DFT results

When tetragonal CaScSe<sub>2</sub> in P4/mmm, No. 123 is calculated with PBEsol, the bulk resistivity at room temperature is 40.3 μΩ·cm.
When LuSc3In4 in I4/mmm is calculated with HSE06 (remark: without LO-TO splitting), the highest phonon wavenumber at q = 0 (without LO–TO splitting) is 237 1/cm.
We ran r2SCAN on orthorhombic TaNbPt in Fmmm, No. 69 (in the TaNbCo lattice) and found that its EPC constant λ is 0.668 and its electron MFP at 300 K is 2.706 nm.
When TiO2 in I-4 (on the lattice of GeO2) is calculated with MACE-MPA-0 (machine-learned potential), the softest optical mode frequency at q = 0 (negative if unstable) is 34.62 1/cm.
When FeN4 in P-1 (-3% biaxial strain in the (001) plane) is calculated with HSE06, the largest single-site spin moment (m<sub>max</sub>) is 0.002 Bohr magnetons.
When TiNi3 (P63/mmc) is measured, the volume is 11.67 Å³/atom (diffraction). When γ′-TiNi<sub>3</sub> is calculated with vdW-DF2, the volume is 12.5 Å³/atom.
When trigonal Cd3SSeTe in P3m1 is calculated with Stillinger-Weber (force field), the Hill shear modulus is 27.52 GPa, the VRH Young's modulus is 69.77 GPa, the single-crystal elastic constant C11 is 86.01 GPa, the single-crystal elastic constant C12 is 31.09 GPa, the single-crystal elastic constant C13 is 30.04 GPa and the single-crystal elastic constant C33 is 96.77 GPa.
We ran r2SCAN on GaB4As3PSb in P1 (-0.8% uniaxial strain along [100]) (remark: without LO-TO splitting) and found that its highest phonon wavenumber at q = 0 (without LO–TO splitting) is 695 1/cm.
We ran r2SCAN on monoclinic Sr<sub>2</sub>CaNi<sub>3</sub>Si<sub>6</sub> in C2/m, No. 12 and found that its volume is 18.4 Å³/atom.
We ran PBEsol on trigonal Ca<sub>3</sub>Fe<sub>2</sub>PbO<sub>9</sub> in P-3m1, No. 164 and found that its magnetic moment is 0.39 Bohr magnetons per atom.
When tetragonal Y<sub>4</sub>Ga<sub>2</sub>N in I4/mmm, No. 139 is calculated with rVV10, the calculated band gap is 0.00 eV.
We ran PBEsol on LiPdP in F-43m and found that its volume is 14.5 Å³/atom.